| compound | symmetry | case | measured | functional | remark | result |
|---|---|---|---|---|---|---|
| InSc2Y3N6 | Cm | - | - | MN12-SX | - | calculated widest band gap in the vicinity of the Fermi level 1.836 eV; calculated energy of the lowest unoccupied state relative to the highest occupied state 1.836 eV |
| 4H-SnS2 | - | - | band gap = 2.22 eV (4-layer polytype, optical absorption) | DFT-HSE06 | - | calculated widest band gap in the vicinity of the Fermi level 2.182 eV; calculated energy of the lowest unoccupied state relative to the highest occupied state 2.182 eV |
| HfAl6MgN8 | C2/m | S replacing N (site 2 of 4), on 1 of 16 sublattice sites | - | LMBJ | - | calculated widest band gap in the vicinity of the Fermi level 2.192 eV; calculated energy of the lowest unoccupied state relative to the highest occupied state 0.000 eV |
| Ge8SSe6Te | P1 | Ag replacing Ge (site 4 of 8), on 1 of 24 sublattice sites | - | DFT-HSE06 | doubtful: it relaxed to a cell whose proportions differ from the given one's by over 8% | calculated widest band gap in the vicinity of the Fermi level 0.537 eV; calculated energy of the lowest unoccupied state relative to the highest occupied state 0.000 eV |
| Ag2SbAlS4 | P1 | - | - | DFT-HSE06 | - | calculated widest band gap in the vicinity of the Fermi level 1.797 eV; calculated energy of the lowest unoccupied state relative to the highest occupied state 1.797 eV |
| ICl | Cm | S substituting for Cl (2-fold site), 1 in 16 | - | HSE06+D3 | - | calculated widest band gap in the vicinity of the Fermi level 1.753 eV; calculated energy of the lowest unoccupied state relative to the highest occupied state 1.305 eV; total spin moment per cell 1 Bohr magnetons; highest spin moment of any atom 0.405 Bohr magnetons |
| β-Ge3N4 | P63/m | - | - | PBEsol+D3(BJ) | - | calculated widest band gap in the vicinity of the Fermi level 2.113 eV; calculated energy of the lowest unoccupied state relative to the highest occupied state 2.113 eV |
| Al5Ga3PAs7 | Pm | Cd replacing Al (site 2 of 5), Cd doping level: 10% | - | DFT-r2SCAN | - | calculated widest band gap in the vicinity of the Fermi level 1.688 eV; calculated energy of the lowest unoccupied state relative to the highest occupied state 0.000 eV |